Computed values

Compound; Space group; System; observed; Functional; Remark; Result
scandium aluminum carbide (Sc3AlC); P63/mmc, No. 194; on the lattice of Sc3AlO; -; WC; -; computed Eg 0.00 eV
BaTaN2; R-3m; -; -; BEEF-vdW; without LO-TO splitting; ω_max(Γ) 532 cm⁻¹
Ba2CrNbS4O2; I4/mmm, No. 139; -; -; LAK; not the ground state; magnetization M 0.30 μ_B/atom
intermetallic ScHfRuNi; F-43m, No. 216; -; -; DFT-PBEsol; without LO-TO splitting; ω_max(Γ) 247 cm⁻¹
CsKSeS; P3m1, No. 156; -; -; WC; doubtful; hole effective mass (harmonic mean over directions) 1.826 m_0
Sr2YScPt4Zn2; C222, No. 21; -; -; PET-OMat-S (machine-learned potential); -; lowest zone-centre optic mode frequency (negative when imaginary) 46.25 cm⁻¹
CH4; C2/c, No. 15; at 2 GPa; -; HSE06+D3; without LO-TO splitting; ω_max(Γ) 3204 cm⁻¹
zinc indium tin nitride (ZnIn2SnN4); I-4, No. 82; -; -; DFT-PBEsol; -; atomic volume 14.4 Å3/atom
HfAu4; I4/m; +1% uniaxial strain along [001]; -; hybrid DFT (HSE06); -; computed Eg 0.00 eV
titanium iron boride (Ti2FeB6); R-3m, No. 166; -; -; DFT-PBEsol; -; computed Eg 0.00 eV
intermetallic V3ZnCu; I4mm, No. 107; -; -; DFT-PBEsol; without LO-TO splitting; ω_max(Γ) 300 cm⁻¹
CsLiCu2Br4; I222; -1% uniaxial strain along [100]; -; DFT-PBEsol; -; atomic volume 30.8 Å3/atom
2H-WSe2; P63/mmc, No. 194; -; volume = 20.15 Å³/atom (diffraction); r2SCAN+rVV10; -; atomic volume 20.7 Å3/atom
BaRhSiO6; P312, No. 149; -; -; DFT (r2SCAN); doubtful; "mean density of states in a window of roughly ±0.2 eV centred on EF 0.211 states/eV per atom; spin polarisation near the Fermi level 56.36 %"
yttrium ruthenium germanide (YRuGe3); I4mm, No. 107; -; -; DFT (r2SCAN); without LO-TO splitting; ω_max(Γ) 300 cm⁻¹
Hf2Zr2S3Se5; P3m1, No. 156; -1.5% biaxial strain in the (0001) plane; -; r2SCAN+D3(BJ); -; lowest zone-centre optic mode frequency (negative when imaginary) 15.74 cm⁻¹
intermetallic NbCo2Zn; Fm-3m, No. 225; -; -; TM; -; "mean density of states in a window of roughly ±0.2 eV centred on EF 0.507 states/eV per atom; Fermi velocity averaged over the Fermi surface 2.656 10⁵ m/s; spin polarisation near the Fermi level 87.58 %; largest single-site spin moment (m_max) 0.635 μ_B"
In4Ga2P3Bi3; Pmm2; -; -; DFT-PBEsol; -; E_form -0.02 eV atom⁻¹
lithium thallium aluminum chloride (LiTl2AlCl6); Fm-3m, No. 225; -; -; LDA (VWN); doubtful; hole effective mass (harmonic mean over directions) 1.461 m_0
intermetallic Ta2NbWRu2; Cmmm, No. 65; -3% uniaxial strain along [001]; -; DFT (r2SCAN); -; atomic volume 15.9 Å3/atom
Ti2WAu; Ama2; -; -; DFT (r2SCAN); -; computed Eg 0.00 eV
potassium beryllium oxide (K2BeO2); I4/mmm, No. 139; -; -; DFT-PBEsol; -; E_form -1.79 eV atom⁻¹
zinc arsenide (ZnAs); Pbca, No. 61; at 12 GPa; -; DFT (r2SCAN); -; "maximum first-shell As–neighbour separation r_max 2.566 Å; volumetric strain -11.66 %"
nickel aluminum germanide (Ni4AlGe3); Im-3m, No. 229; -; -; RPA@r2SCAN; -; enthalpy of mixing ΔH_mix from the Pm-3m end members NiAl and NiGe -4.701 meV per atom
Sc4SSe3Te2; R3m; -; -; HISS; -; computed Eg 1.45 eV
La2Zn2PSbO2; P4mm, No. 99; -; -; DFT (r2SCAN); -; atomic volume 19.8 Å3/atom
CuNiO2; C2/m; +1% biaxial strain in the (001) plane; -; DFT-PBEsol; -; magnetization M 0.25 μ_B/atom
intermetallic ZrPd2; I4/mmm, No. 139; -; -; hybrid DFT (HSE06); -; computed Eg 0.00 eV
intermetallic NbAu2; P6/mmm, No. 191; at 4 GPa; -; MS-PBEl; -; computed Eg 0.00 eV
NbCoRuSi2; I-4m2; -; -; TM; -; atomic volume 13.7 Å3/atom
potassium gold bromide (K5AuBr4); C2/m, No. 12; -; -; vdW-DF3-opt1; doubtful: it includes the strain energy of another functional's geometry; E_form -1.65 eV atom⁻¹
magnesium bismuth oxide (Mg4Bi2O); I4/mmm, No. 139; -; -; hybrid DFT (HSE06); -; E_form -0.93 eV atom⁻¹